Computed values

When W2SeSTe2 (space group P1, #1) is calculated with PET-OMAD-S+D3(BJ) (machine-learned potential), the mean atomic volume is 20.8 Å³ per atom. We ran r2SCAN+D3(BJ) on PtSeTe (space group C2/m, #12) and found that its mean atomic volume is 23.2 Å³ per atom. We ran r2SCAN0 on Cs2MnCl5Br (space group I4mm, #107) and found that its mean atomic volume is 30.9 Å³ per atom. When MgZn5S3Se3 (space group P3m1, #156) (+2.4% biaxial strain in the (0001) plane) is calculated with PBEsol, the mean atomic volume is 22.0 Å³ per atom. When ZrPd4Pt4 (space group Cm, #8) is calculated with HSE06, the mean atomic volume is 15.4 Å³ per atom. We ran HSE06 on KMgCdInSe2S2 (space group C2, #5) and found that its mean atomic volume is 28.6 Å³ per atom. When Pd3In (space group R-3m) is calculated with HSE06, the mean atomic volume is 16.0 Å³ per atom. We ran LDA on SrAg2Te2 (space group P-3m1) and found that its mean atomic volume is 26.9 Å³ per atom. We ran optB88-vdW on YScHf (space group I4mm, #107) and found that its mean atomic volume is 25.3 Å³ per atom. When NiGe (space group P4/nmm, #129) is calculated with PBEsol, the mean atomic volume is 12.8 Å³ per atom. In the lab, NiGe (Pnma) shows a volume of 13.40 Å³/atom (diffraction). When TlPbI3 (space group I4/mcm, #140) is calculated with r2SCAN, the mean atomic volume is 46.3 Å³ per atom. As measured, TlPbI3 (Cmcm) has a volume of 40.81 Å³/atom (diffraction). We ran r2SCAN on ZnGePAs (space group I2_12_12_1, #24) and found that its mean atomic volume is 21.2 Å³ per atom. We ran PET-OMat-S+D3(BJ) (machine-learned potential) on HfSnPtSe6 (space group R3, #146) (+1.2% biaxial strain in the (0001) plane) and found that its mean atomic volume is 23.8 Å³ per atom. We ran PET-OMat-S+D3(BJ) (machine-learned potential) on MgAl2S4 (space group R-3m, #166) and found that its mean atomic volume is 20.2 Å³ per atom. In the lab, MgAl2S4 (Pnma) shows a volume of 19.10 Å³/atom (diffraction). When Ga2S2Te (space group I4_1md, #109) is calculated with PBEsol, the mean atomic volume is 25.1 Å³ per atom. When NaBeAs (space group P63/mmc) is calculated with r2SCAN+D3(BJ), the mean atomic volume is 18.1 Å³ per atom. Experiment gives it a volume of 18.85 Å³/atom (diffraction). When Cs2NiF5 (space group P4/mmm, #123) is calculated with MACE-MPA-0+D3(BJ) (machine-learned potential) (remark: doubtful: it relaxed to a cell whose proportions differ from the given one's by over 8%), the mean atomic volume is 21.4 Å³ per atom. When GeSi7 (space group P3m1, #156) (-1.5% biaxial strain in the (10-10) plane) is calculated with Tersoff (force field), the mean atomic volume is 19.9 Å³ per atom. We ran PBEsol on ScNiAs (space group F-43m, #216) and found that its mean atomic volume is 15.9 Å³ per atom. When CaAuAg3 (space group I4mm, #107) is calculated with PBEsol, the mean atomic volume is 20.7 Å³ per atom. We ran HSE06 on Ti2WNi (space group Immm, #71) and found that its mean atomic volume is 14.5 Å³ per atom. We ran r2SCAN on Cu2ZnSiS2Te2 (space group Fmm2, #42) and found that its mean atomic volume is 22.0 Å³ per atom. When In3BN2As2 (space group Cm) is calculated with PET-MAD-S 1.6 (machine-learned potential), the mean atomic volume is 18.1 Å³ per atom. We ran r2SCAN+SOC on SrCaLa4In2N2 (space group I4/mmm) and found that its mean atomic volume is 26.9 Å³ per atom.